First-principles data

Crystal & Space group & Method & Result & observed \\
\hline
PdSc$_{16}$W$_{15}$N$_{48}$ & P1, no. 1 & r2SCAN meta-GGA & E$_{form}$ -1.03 eV atom⁻¹ & - \\
YMg$_4$Rh & Pmma, no. 51 & r²SCAN+rVV10 & E$_{form}$ -0.29 eV atom⁻¹ & - \\
Li$_3$Ni$_4$SbO$_8$ & C2/m, no. 12 & r²SCAN+U & atomic volume 9.4 Å³/atom & - \\
La4Ni3O8 & I4/mmm & r²SCAN+U & compression modulus 142 GPa & bulk modulus = 134 GPa (synchrotron powder XRD in a diamond anvil cell) \\